DFT results

When AuAlSe2O8 (C2/m) is calculated with rMS-RPBEl, the me* is 0.67 m₀.
When CuGa4AlTe8 (P-42m) is calculated with PET-OMat-S (machine-learned potential) (remark: without LO-TO splitting), the highest Γ-point phonon frequency is 302 cm⁻¹.
We ran HSE06 on Rb2LaAgI6 (P-3m1) and found that its calculated band gap Eg is 3.54 eV.
When Cu2ZnSiSSe3 (Cm) is calculated with PET-OMat-S+D3(BJ) (machine-learned potential), the lowest zone-center optical phonon frequency (negative if imaginary) is 58.59 cm⁻¹.
When Ag2Hg2Sc2TeS5 (P1) is calculated with HSE06, the calculated band gap Eg is 1.57 eV.
When wurtz-stannite MgCu2SiS4 ((001) biaxial strain, ε = +1%) is calculated with r2SCAN, the lattice parameter along the a axis is 7.618 Å, the b is 6.470 Å, the c is 6.128 Å, the ρ_calc is 3.384 g/cc, the mean distance to the closest neighbouring atom is 2.221 Å and the minimum distance from Cu to its nearest neighbors is 2.293 Å. As measured, MgCu2SiS4 (Pmn21) has a = 7.563, b = 6.448, c = 6.179 Å (293 K, diffraction, on the paper's own axes). As measured, unstrained MgCu2SiS4 (orthorhombic, Pmn21) has a density of 3.392 g/cm³ (from X-ray cell).
When CaCu2Al (P63/mmc) (on the lattice of BaCu2Al) is calculated with r2SCAN, the near-Fermi-level density of states (DOS, window half-width ≈ 0.2 eV) is 0.440 states/eV per atom.
We ran B1WC on Mg2SeTe (P3m1) (-1.5% biaxial strain in the (0001) plane, other dimensions held) and found that its calculated band gap Eg is 2.64 eV.
We ran HSE06+D3 on bismuth thiobromide (P3m1) and found that its calculated band gap Eg is 2.36 eV. In the lab, BiSBr (SbSI type, Pnma) shows a band gap of 1.88 eV.
We ran HSE06 on YScCTe (P-6m2) and found that its stiffness matrix element C33 is 201.7 GPa, its stiffness matrix element C44 is 71.34 GPa, its Voigt-Reuss-Hill Poisson ratio ν_VRH is 0.239, its longitudinal sound speed in the polycrystalline material is 5.726 km s⁻¹, its isotropic aggregate VS is 3.352 km s⁻¹ and its θD from the mean sound velocity is 406.6 K.
We ran LDA on Sc3Ni2Cd (P4/mmm) (remark: doubtful: it includes the strain energy of another functional's geometry) and found that its formation energy is -0.47 eV per atom.
When Sc4Au3In (R-3m) (P = 1.5 GPa) is calculated with PBEsol (remark: without LO-TO splitting), the highest Γ-point phonon frequency is 227 cm⁻¹.
When plumbic chloride (C2/c) (P = 4.5 GPa) is calculated with rVV10, the lowest zone-center optical phonon frequency (negative if imaginary) is 38.94 cm⁻¹.
When PdAl2 (Fm-3m) (+3.6% (001) biaxial strain, out-of-plane dimension fixed) is calculated with optPBE-vdW, the near-Fermi-level density of states (DOS, window half-width ≈ 0.2 eV) is 0.412 states/eV per atom, the mean carrier speed at the Fermi energy is 10.17 10⁵ m/s, the ΔE vs. the undeformed cell is 29.78 meV per atom and the mean in-plane stress σ∥ (positive = tensile) is 6.902 GPa.
When Te4O9 (R-3) is calculated with HSE06+D3(BJ), the calculated band gap Eg is 3.57 eV.
When Cs2K2Mg4Bi3Sb (I4mm) is calculated with r2SCANh, the average volume per atom is 36.3 A^3/atom.
When sodium metagallate (R3m) is calculated with HSE06, the calculated band gap Eg is 4.86 eV.
When GaAl4As4Sb (I-4m2) is calculated with GW (G0W0@HSE06), the calculated direct gap Eg,dir is 1.863 eV.
When SrMgS4 (I222) is calculated with r2SCAN+D3(BJ)-ATM (remark: without LO-TO splitting), the highest Γ-point phonon frequency is 467 cm⁻¹.
When Al2Hf2O7 (C2/m) is calculated with BLYP, the me* is 0.67 m₀.
We ran rVV10 on Pt3TeSe5 (P3m1) and found that its formation energy is -0.34 eV per atom.
When CaGe2Zn2 (I4/mmm) is calculated with HSE06, the calculated band gap Eg is 0.00 eV.
We ran MACE-MPA-0 (machine-learned potential) on Cu4Sb (I4/m) and found that its average volume per atom is 14.2 A^3/atom.
We ran SevenNet-0+D3(BJ) (machine-learned potential) on Ca3CdF4Cl4 (Pm) and found that its average volume per atom is 19.9 A^3/atom.